{"compound": "Bi7O5F11", "space_group": "C2", "system": "on the r2SCAN structure", "method": "GLLB-SC", "calculated least direct gap [eV]": 6.62, "measured": "band gap 4.05 eV (UV-vis diffuse reflectance)"}
{"compound": "Ba2HgS5", "space_group": "Pnma", "system": "on the r2SCAN+rVV10 structure", "method": "evGW0", "calculated least direct gap [eV]": 3.50}
{"compound": "orthorhombic Pb3(B3O7)(NO3)", "space_group": "Pnma", "system": "geometry optimized with r2SCAN", "method": "B3LYP", "calculated least direct gap [eV]": 4.87}
{"compound": "FeGa3", "space_group": "P42/mnm", "system": "on the r2SCAN structure", "method": "DD-RSH-CAM with spin-orbit coupling", "calculated least direct gap [eV]": 0.76}